First-principles data

With DFT (PBEsol), we obtain for HfNiGeSi (#31) (under biaxial strain of -2.4% in the (010) plane) a largest Ni–ligand distance in the first coordination shell of 2.572 Å and a strain perpendicular to the (010) plane of 2.290 %.
With DFT (r2SCAN), we obtain for Sc3Co2Ge3 (#63) (+2% (001) biaxial strain, out-of-plane dimension fixed) an electronic density of states near the Fermi level (within about 0.4 eV) of 0.626 states/eV per atom, an E_strain of 10.88 meV per atom and a half-trace of the in-plane stress tensor (compression negative) of 5.309 GPa.
With DFT (PBEsol), we obtain for CuAu-ordered GaSb0.5As0.5 a ΔHf of -0.19 eV atom⁻¹.
With SevenNet-l3i5 (machine-learned potential), we obtain for Ta4C5 (#87) a VRH shear modulus G of 153.7 GPa, an E_VRH of 386.6 GPa, an elastic stiffness coefficient c11 of 486.0 GPa, an elastic stiffness coefficient c12 of 131.1 GPa, an elastic stiffness coefficient c13 of 145.5 GPa and an elastic stiffness coefficient c33 of 586.3 GPa.
Calculations on ThZn2 (#191) with LAK (remark: doubtful: it includes the strain energy of another functional's geometry) yield a ΔHf of -0.29 eV atom⁻¹.
With DFT (LDA), we obtain for LiNa5S6 (#38) a conduction-band effective mass of 0.33 m_e.
With DFT (PBEsol), we obtain for CdMgZn2Se4 (#111) (+2.4% (110) biaxial strain, out-of-plane dimension fixed) a conduction-band effective mass of 0.09 m_e.
With DFT (PBEsol), we obtain for MgZn3Se4 (Pm-3m) a longitudinal sound velocity vl (polycrystalline) of 4.713 km s⁻¹, a transverse acoustic velocity vT in polycrystalline form of 2.546 km s⁻¹ and a Debye temperature derived from elastic moduli of 318.6 K.
With DFT (PBEsol), we obtain for CaPd2Si2 (#139) a mass per unit volume of 6.014 g/cm^3, an average nearest-neighbor distance ⟨dNN⟩ of 2.563 Å, an a of 4.164 Å, a lattice constant c of 9.846 Å and a ⟨d⟩ from the Pd site to its 4 NNs of 2.439 Å. Experiment gives it a = 4.22, c = 9.77 Å.
With DFT (r2SCAN), we obtain for KRbInNaCl6 (F-43m) a mass per unit volume of 2.811 g/cm^3, an average nearest-neighbor distance ⟨dNN⟩ of 2.762 Å, an a of 10.39 Å and a ⟨d⟩ from the Na site to its 6 NNs of 2.685 Å.
Calculations on ordered In0.75Ga0.25P (#215) with PET-OMAD-S (machine-learned potential) yield a ΔHf of -0.24 eV atom⁻¹.
Calculations on HfZr2O6 (C2) (+1.2% uniaxial strain along [100]) with PET-OMat-S (machine-learned potential) yield an E_strain of 0.326 meV per atom and a uniaxial stress (tension positive) of 0.461 GPa.
Calculations on Pt4Se7Te (Cm) (-2.4% biaxial strain in the (001) plane, other dimensions held) with rev-vdW-DF2 yield an electronic density of states near the Fermi level (within about 0.4 eV) of 0.315 states/eV per atom, an E_strain of 12.14 meV per atom and a half-trace of the in-plane stress tensor (compression negative) of -4.025 GPa.
With PBE+D3(BJ), we obtain for 1T-stannic selenide (#164) a minimum optical phonon frequency ω_min at the Γ point (imaginary modes negative) of 123.6 cm^-1.
Calculations on sodium metagermanate (#36) (under biaxial strain of +3% in the (001) plane) with PET-OMat-S (machine-learned potential) yield an E_strain of 8.357 meV per atom and a half-trace of the in-plane stress tensor (compression negative) of 2.917 GPa.
With PBE0@PBE, we obtain for B2Nb2SO7 (#8) (under biaxial strain of -2% in the (010) plane) a theoretical Eg of 3.18 eV.
With DFT (PBEsol), we obtain for cadmium monoxide (#225) (at p = 12 GPa) (remark: doubtful) an electronic density of states near the Fermi level (within about 0.2 eV) of 0.036 states/eV per atom.
Calculations on Fe2CoPd (R3m) with RPBE (remark: doubtful: it includes the strain energy of another functional's geometry) yield a ΔHf of 0.06 eV atom⁻¹.
Calculations on Lu2TaNbO8 (P2) with DFT (LDA) (remark: doubtful: it includes the strain energy of another functional's geometry) yield a ΔHf of -3.53 eV atom⁻¹.
Calculations on ordered InAs0.5Sb0.5 (#160) (+2% uniaxial strain parallel to [1-100]) with DFT (PBEsol) yield an average volume per atom of 31.7 Å3/atom.
Calculations on ZrMoN2 (#123) with DFT (PBE) yield an electronic density of states near the Fermi level (within about 0.2 eV) of 0.662 states/eV per atom and an average Fermi velocity of 5.038 10⁵ m/s.
With PBE0@PBE, we obtain for magnesium germanium nitride (#166) a theoretical Eg of 4.08 eV. When MgGeN2 (Pna21) is measured, the band gap is 4.28 eV (film, optical transmittance).
With DFT (PBE), we obtain for L12 Au3Ni (at p = 4 GPa) (remark: doubtful) an electronic density of states near the Fermi level (within about 0.2 eV) of 0.621 states/eV per atom.
With DFT (PBEsol), we obtain for CdZnGa4O8 (#216) a ΔHf of -1.80 eV atom⁻¹.
With SCAN, we obtain for In2GaAlO6 (#187) (-0.8% uniaxial strain parallel to [0001]) (remark: doubtful) a directionally averaged hole effective mass (harmonic mean) of 1.950 m_e.
Calculations on CdZn5S6 (Cm) (+0.8% biaxial strain in the (100) plane) with Stillinger-Weber (force field) yield an E_strain of 0.948 meV per atom and a half-trace of the in-plane stress tensor (compression negative) of 0.926 GPa.
With DFT (PBE), we obtain for a sheet of HfZrTiSe6 (+1.2% equibiaxial in-plane strain) an E_strain of 2.127 meV per atom and an average in-plane stress (tensile positive) of 0.885 N/m.
Calculations on LaPt3B (#191) (under biaxial strain of +0.8% in the (0001) plane) with MACE-MPA-0 (machine-learned potential) yield an E_strain of 1.880 meV per atom and a half-trace of the in-plane stress tensor (compression negative) of 2.136 GPa.
With revPBE, we obtain for LaFeSi (P4/nmm) an electronic density of states near the Fermi level (within about 0.2 eV) of 0.949 states/eV per atom.
With DFT (r2SCAN), we obtain for wurtzite AlN (P63mc) (remark: without LO-TO splitting) a highest-frequency Γ mode without LO–TO splitting of 742 cm^-1. Experimentally, AlN (F-43m) has a highest zone-centre phonon of 646 cm⁻¹ (film, infrared spectroscopic ellipsometry).
Calculations on ordered Hf0.5Zr0.5O2 (#115) (under uniaxial strain of -3% in the [001] direction, other dimensions fixed) with DFT (PBEsol) yield an average nearest-neighbor distance ⟨dNN⟩ of 2.077 Å, a minimum first-shell distance around O of 2.071 Å and a largest O–ligand distance in the first coordination shell of 2.082 Å.
With hybrid DFT (HSE06), we obtain for SnWO5 (#26) a theoretical Eg of 3.71 eV.